DFT results

Task: estimate the PBEsol+U result for Y2Mo2O7 (#88).
Answer: total (electronic + ionic) dielectric constant 29

Task: estimate the r2SCAN+U and HSE06 result for Ca5VO6 (#12).
Answer: electronic part of the relative permittivity (εel) 3.65, ionic dielectric constant 8.87, RI 1.91, optical birefringence 0.005, sub-gap reflectivity R 0.098 and high-frequency polarizability α∞ 17.5 Å³ per formula unit

Task: estimate the r2SCAN result for disodium chromate (Na2CrO4) (#63).
Answer: electronic part of the relative permittivity (εel) 2.76, RI 1.66, optical birefringence 0.012, sub-gap reflectivity R 0.062, high-frequency polarizability α∞ 8.37 Å³ per formula unit and maximum polar-mode LO frequency ωLO 1012 cm⁻¹
When it is measured, the refractive index is 1.788 (powder, at 589 nm, greatest principal value, grain immersion in white light).

Task: estimate the r2SCAN result for MoP2 (Cmc21).
Answer: slope of ω(P) for the highest-energy phonon 3.5 cm-1/GPa, γi of the highest-frequency mode 1.17, minimum mode Grüneisen parameter γ_min (ω ≥ 50 cm-1) 0.81 and bulk modulus 180 GPa
In the lab, it shows a bulk modulus of 238 GPa (equation-of-state fit to compression data).

Q: What does r2SCAN+rVV10 and HSE06 give for C12H8MnN4S2 (#15)?
A: The electronic part of the relative permittivity (εel) is 3.21, the ionic dielectric constant is 1.70, the RI is 1.79, the optical birefringence is 0.322, the sub-gap reflectivity R is 0.081 and the high-frequency polarizability α∞ is 31.9 Å³ per formula unit.

Q: What does r2SCAN+U give for manganese dioxide (MnO2) (#84)?
A: The Mn-projected mean phonon frequency is 341 cm⁻¹ and the O-projected mean phonon frequency is 501 cm⁻¹.

Task: estimate the r2SCAN result for Ca3Ta2O8 (#88) (at 600 K).
Answer: cubic anharmonic force as a percentage of the harmonic force at classical thermal displacements 21, percent 4-phonon contribution to τ⁻¹ of heat-carrying phonons 12 and percentage of lattice thermal conductivity from wave-like tunnelling 60

Task: estimate the r2SCAN + SOC result for n-type carriers in monoclinic Cu2SiS3.
Answer: thermoelectric power at 600 K and a carrier density of 1e+18 cm⁻³ -557 uV/K, thermoelectric power at 600 K and a carrier density of 1e+19 cm⁻³ -368 uV/K, thermoelectric power at 600 K and a carrier density of 1e+20 cm⁻³ -224 uV/K and thermoelectric power at 600 K and a carrier density of 1e+21 cm⁻³ -122 uV/K

Q: What does r2SCAN+U give for CaY3Mn4O12 (#6) (at 300 K)?
A: The cubic anharmonic force as a percentage of the harmonic force at classical thermal displacements is 15, the percent 4-phonon contribution to τ⁻¹ of heat-carrying phonons is 4 and the percentage of lattice thermal conductivity from wave-like tunnelling is 16.

Task: estimate the r2SCAN+U result for Fe2ZrO5 (#63) (remark: without LO-TO splitting).
Answer: ω_max(Γ) 755 cm⁻¹

Task: estimate the r2SCAN result for yttrium(III) carbonate (Y2(CO3)3) (#199) (remark: signs depend on the cell's orientation).
Answer: piezoelectric strain coefficient d14 -5.4 pC/N

Task: estimate the r2SCAN result for CaAs2 (#11).
Answer: phonon band centre 152 cm⁻¹, Debye temperature from the mean lattice vibrational frequency 291 K, width of the largest phonon bandgap 0 cm⁻¹, zero-point energy 28.2 meV per atom and constant-volume specific heat capacity at 298 K 0.375 J g⁻¹ K⁻¹

Task: estimate the r2SCAN + SOC result for holes in MoTeO6 (R-3).
Answer: thermoelectric power at 900 K and a carrier density of 1e+18 cm⁻³ 860 uV/K, thermoelectric power at 900 K and a carrier density of 1e+19 cm⁻³ 662 uV/K, thermoelectric power at 900 K and a carrier density of 1e+20 cm⁻³ 464 uV/K and thermoelectric power at 900 K and a carrier density of 1e+21 cm⁻³ 267 uV/K

Task: estimate the r2SCAN+rVV10 result for NdTeO3Br (#129) (remark: has imaginary modes; without LO-TO splitting).
Answer: ω_max(Γ) 641 cm⁻¹

Q: What does r2SCAN give for SrZn2P2 (#164) (at 300 K)?
A: The κph is 7.9 W/(m·K), the κ_lat without phonon-isotope scattering is 8.3 W/(m·K), the κ_lat (grain size 100 nm) is 4.9 W/(m·K), the lattice contribution to the thermal diffusivity is 4.2 mm²/s, the isochoric heat capacity Cv is 1.88 MJ/(m³ K) and the heat-capacity-weighted anharmonic linewidth-to-frequency ratio in percent is 2.1.

Q: What does r2SCAN+rVV10 and r2SCAN give for CuIn4AlSe8 (#111)?
A: The electron polaron coupling constant α is 0.404, the polaron binding energy E_pol (electron) is 8.9 meV, the conduction-band polaron mass is 0.15 m_0 and the average energy of the polar longitudinal-optic modes is 22 meV.

Task: estimate the r2SCAN result for gahnite (zinc aluminate) (remark: without LO-TO splitting).
Answer: ω_max(Γ) 781 cm⁻¹
Experimentally, it has a highest zone-centre phonon of 758 cm⁻¹ (single crystal, Raman).

Q: What does r2SCAN give for B-vanadium(V) oxide?
A: The V-projected mean phonon frequency is 352 cm⁻¹ and the O-projected mean phonon frequency is 457 cm⁻¹.

Q: What does r2SCAN and r2SCAN+rVV10 give for MgGaAlTe4 (#82)?
A: The maximum polar-mode LO frequency ωLO is 332 cm⁻¹.

Q: What does r2SCAN+U+rVV10 give for CdI2-type manganese iodide?
A: The one-dimensional rms displacement of Mn atoms at 298 K is 0.143 Å and the one-dimensional rms displacement of I atoms at 298 K is 0.131 Å.

Q: What does r2SCAN+rVV10 give for GeAsSe (Pnna) (at 600 K)?
A: The κ_lat (a axis) is 2.3 W/(m·K), the lattice contribution to the b-axis thermal conductivity is 2.5 W/(m·K) and the lattice thermal conductivity κl in the c direction is 0.41 W/(m·K).

Task: estimate the r2SCAN result for Ag2ZnSiS4 (#7).
Answer: hole Fröhlich mass 0.96 m_0 and Frohlich mass (electron) 0.23 m_0

Task: estimate the r2SCAN+rVV10 result for C2H12ClNNa2O8P2 (P21/m).
Answer: avg. on-site spring constant k of Na 59 N/m, avg. on-site spring constant k of C 714 N/m, avg. on-site spring constant k of P 987 N/m, avg. on-site spring constant k of O 427 N/m, avg. on-site spring constant k of N 912 N/m and avg. on-site spring constant k of H 238 N/m

Q: What does r2SCAN+rVV10 give for AuInTe2 (#121)?
A: The E_above_hull is 8 meV per atom, the cohesive energy of the solid is 3.14 eV per atom, the crystal density is 7.06 g cm⁻³ and the formation energy with SOC is -0.258 eV per atom.